Computed values

Crystal & Symmetry & System & Theory & Remark & Result & lab value \\
\hline
VRe3P4 & Pmm2 & - & r²SCAN & - & electronic density of states near the Fermi level (within about 0.2 eV) 0.365 states/eV per atom & - \\
rhombohedral Mg5Zn3S8 (magnesium zinc sulfide) & #160 & - & PBE & - & atomic volume 17.6 A^3/atom & - \\
GeSi3 & P3m1 & +2% biaxial strain in the (10-10) plane & r²SCAN & - & ΔE vs. the undeformed cell 10.85 meV atom⁻¹; mean in-plane stress σ_∥ (positive = tensile) 4.025 GPa & - \\
monoclinic CoPdNi2Si8 (cobalt palladium nickel silicide) & #8 & P = 1.5 GPa & r²SCAN & - & electronic density of states near the Fermi level (within about 0.4 eV) 0.182 states/eV per atom & - \\
InI (indium iodide) & - & freestanding sheet & LDA & - & ionization energy 4.83 eV & - \\
rhombohedral In2Ga2P3As & #160 & +3% uniaxial deformation along [0001] & r²SCAN & - & atomic volume 24.0 A^3/atom & - \\
zinc-blende ZnS & F-43m & -0.75% uniaxial strain along [111] & PBE+D3(BJ) & - & atomic volume 19.3 A^3/atom & unstrained ZnS (F-43m): volume 19.84 Å³/atom (diffraction) \\
orthorhombic TlAg2I3 (thallium silver iodide) & #63 & - & PBEsol & - & transverse sound velocity v_t of the polycrystalline aggregate 1.058 km/s; θ_D from elastic constants 108.0 K & - \\
tetragonal intermetallic NiCuAl3 & #107 & - & PBE & - & enthalpy of formation -0.29 eV atom⁻¹ & - \\
GeSiO4 & P21 & -1.2% biaxial strain in the (100) plane & PET-OMat-S (machine-learned potential) & - & atomic volume 15.1 A^3/atom & - \\
monoclinic CdZn3Se4 (cadmium zinc selenide) & #8 & P = 12 GPa & PBE & - & a-axis lattice constant 14.57 Å; b-axis length 3.890 Å; lattice parameter c 6.758 Å; mass per unit volume 6.063 g cm⁻³; mean nearest-neighbor separation 2.382 Å; average Se-site bond length (4 nearest neighbors) 2.410 Å & - \\
cubic SnSiO4 & #216 & - & PBE & - & CBM effective mass 0.47 m_e & - \\
SrAg5 & P6/mmm & - & PBEsol & doubtful & density of states at the Fermi energy 0.407 states/eV per atom & - \\
ReSSe & P63mc & - & LDA+SOC & - & calculated bandgap energy 0.00 eV & ReSSe (alloy, P-1): optical gap 1.39 eV (exciton peak in optical absorption) \\
rhombohedral BiAsSTe2 & #160 & - & MACE-MPA-0+D3(BJ) (machine-learned potential) & without LO-TO splitting & highest Γ-point phonon frequency 235 cm-1 & - \\
Sn2GeSiO8 & Cmm2 & - & PBE & - & hole effective mass m_h* harmonically averaged over directions 1.558 m_e & - \\
monoclinic Pt3Ni3Ge2Si & #6 & (001) in-plane biaxial strain of -4.5% & r²SCAN & - & calculated bandgap energy 0.00 eV & - \\
cubic perovskite YAlO3 & - & - & SevenNet-0+D3(BJ) (machine-learned potential) & - & isotropic shear modulus μ (Hill approximation) 115.0 GPa; VRH Young's modulus 290.6 GPa; E − E(R-3c) 87.31 meV atom⁻¹; ν_H 0.263; longitudinal wave velocity of the polycrystalline aggregate 8.129 km/s; transverse sound velocity v_t of the polycrystalline aggregate 4.610 km/s & YAlO3 (Pnma): longitudinal speed of sound 8.127 km/s (isotropic value from measured K); YAlO3 (perovskite structure, Pnma): transverse speed of sound 4.57 km/s (polycrystal) \\
monoclinic PdNi3Si4 (palladium nickel silicide) & #6 & (001) in-plane biaxial strain of +1.5% & PBE & - & electronic density of states near the Fermi level (within about 0.2 eV) 0.259 states/eV per atom & - \\
L12 Ag3Au & Pm-3m & on the lattice of Ag3In & rSCAN & doubtful & average v_F 10.93 10⁵ m/s & - \\
orthorhombic SnSi3 (tin silicide) & #31 & - & PBE & - & calculated bandgap energy 0.23 eV & - \\
loellingite FeAs2 & - & - & PBE & - & atomic volume 15.3 A^3/atom & volume 15.19 Å³/atom (diffraction) \\
Mo3TaS8 & P-6m2 & - & rev-vdW-DF2 & doubtful & electronic density of states near the Fermi level (within about 0.4 eV) 0.172 states/eV per atom & - \\
rhombohedral InGaO3 (indium gallium oxide) & #161 & in the BiGaO3 lattice & LDA & - & K_0 121 GPa & - \\